Q: What does DFT (PBEsol) give for copper tin telluride (Cu2SnTe3) (Cmc2_1) (+2% biaxial strain in the (001) plane)?
A: The mean density of states in a window of roughly ±0.4 eV centred on E_F is 0.369 states/eV per atom, the strain-induced change in total energy is 6.058 meV/atom and the average of the two in-plane principal stresses (tension taken as positive) is 1.827 GPa.

Task: estimate the r2SCAN meta-GGA result for B2 RhAl (Pm-3m) (-2% biaxial strain in the (110) plane).
Answer: cell volume per atom 13 Å³ per atom

Task: estimate the HSE06 hybrid DFT result for Co2Rh3Al3 (P4/mmm).
Answer: net magnetic moment μ 0.5 Bohr magnetons per atom

In the lab, C10H10F6IN2P (C2/m) shows a = 13.683, b = 6.749, c = 8.405 Å (single crystal, 170 K, single-crystal X-ray diffraction, on the paper's own axes).
Q: What does r²SCAN+D3(BJ) give for C10H10F6IN2P (C2/m) (-1.5% biaxial strain in the (100) plane)?
A: The lattice constant a is 13.76 angstrom, the unit-cell parameter b is 6.480 angstrom, the lattice constant c is 8.037 angstrom, the crystallographic density D_x is 2.065 g/cm³, the mean nearest-neighbour distance is 1.262 angstrom and the shortest P–X distance (X in the first shell) is 1.617 angstrom.

Measurements on unstrained MnCo2Ge (L21 Heusler, Fm-3m) find a band gap of 0 eV (metallic, no gap).
Q: What does PBEsol+DMFT give for manganese cobalt germanide (MnCo2Ge) (Fm-3m) (+1.5% biaxial strain in the (001) plane)?
A: The calculated band gap E_g is 0.0 eV.

Q: What does r2SCAN meta-GGA give for YBr3 (yttrium(III) bromide) (Pmmn) (remark: doubtful)?
A: The directionally averaged hole effective mass (harmonic mean) is 1.697 mₑ.

Q: What does PET-MAD-S 1.6 (machine-learned potential) give for the Nb-Ir-Al compound NbIr3Al2 (P4/mmm)?
A: The formation enthalpy is -0.9 eV/atom.

Q: What does r2SCAN meta-GGA give for Ca2CoAu3 (C2/m)?
A: The bulk elastic modulus is 84 GPa.